Simulation summary

With LDA, we obtain for white tin (tin) (+1% equibiaxial strain in (110)) (remark: without LO-TO splitting) a maximum zone-center phonon frequency (no LO-TO splitting) of 134 cm-1. Measurements on unstrained Sn (beta-Sn, body-centred tetragonal, I41/amd) find a highest zone-centre phonon of 125.1 cm⁻¹ (300 K, Raman scattering).
Calculations on GaIrMgSr (R3m) with MACE-MPA-0 (machine-learned potential) (remark: without LO-TO splitting) yield a maximum zone-center phonon frequency (no LO-TO splitting) of 263 cm-1.
Calculations on ordered Nb2.5Ta0.5Ir (P-4m2) with SevenNet-l3i5 (machine-learned potential) (remark: without LO-TO splitting) yield a maximum zone-center phonon frequency (no LO-TO splitting) of 272 cm-1.
Calculations on delta-NOTa (-4.5% biaxial strain parallel to (001), zero out-of-plane strain) with PET-MAD-S 1.6+D3(BJ) (machine-learned potential) (remark: without LO-TO splitting) yield a maximum zone-center phonon frequency (no LO-TO splitting) of 859 cm-1. Experimentally, unstrained NOTa (P21/c) has a highest zone-centre phonon of 835 cm⁻¹ (powder, Raman at ambient conditions).
With HSE06, we obtain for Ge2MgSrZn2 (P-3m1) (remark: without LO-TO splitting) a maximum zone-center phonon frequency (no LO-TO splitting) of 226 cm-1.
Calculations on BiNa2Te4Y (P2/m) (-2% equibiaxial strain in (100)) with r²SCAN (remark: without LO-TO splitting) yield a maximum zone-center phonon frequency (no LO-TO splitting) of 178 cm-1.
Calculations on Hf2ZrInC (P4/mmm) with PET-OMat-S (machine-learned potential) (remark: without LO-TO splitting) yield a maximum zone-center phonon frequency (no LO-TO splitting) of 568 cm-1.
With GGA-PBEsol, we obtain for MoPd2 (Immm) (remark: without LO-TO splitting) a maximum zone-center phonon frequency (no LO-TO splitting) of 218 cm-1.
Calculations on NbTi2Zn (I4/mmm) with vdW-DF2 (remark: without LO-TO splitting) yield a maximum zone-center phonon frequency (no LO-TO splitting) of 251 cm-1.
Calculations on Ti3Zn2Al (P4/mmm) with GGA-PBEsol (remark: without LO-TO splitting) yield a maximum zone-center phonon frequency (no LO-TO splitting) of 318 cm-1.
Calculations on pyrite-type zinc peroxide (+1% equibiaxial strain in (110)) with r²SCAN (remark: without LO-TO splitting) yield a maximum zone-center phonon frequency (no LO-TO splitting) of 878 cm-1.
Calculations on B2 RhAl (Pm-3m) (-1% biaxial strain in the (110) plane) with r²SCAN (remark: without LO-TO splitting) yield a maximum zone-center phonon frequency (no LO-TO splitting) of 311 cm-1.
Calculations on MgHg2Zn3S6 (P3m1) (at 2 GPa) with PET-MAD-S 1.6 (machine-learned potential) (remark: without LO-TO splitting) yield a maximum zone-center phonon frequency (no LO-TO splitting) of 403 cm-1.
With GGA-PBEsol, we obtain for ordered NbGa0.5Al1.5 (R-3m) (under an applied pressure of 6 GPa) (remark: without LO-TO splitting) a maximum zone-center phonon frequency (no LO-TO splitting) of 571 cm-1.
Calculations on AlNb2W3 (P4/mmm) with PET-MAD-S 1.6 (machine-learned potential) (remark: without LO-TO splitting) yield a maximum zone-center phonon frequency (no LO-TO splitting) of 325 cm-1.
With r2SCAN+D3(BJ), we obtain for COS (R3m) (at 3 GPa) (remark: without LO-TO splitting) a maximum zone-center phonon frequency (no LO-TO splitting) of 2049 cm-1. As measured, COS (R3m) has a highest zone-centre phonon of 2004 cm⁻¹ (film, 65 K, infrared transmission at normal incidence).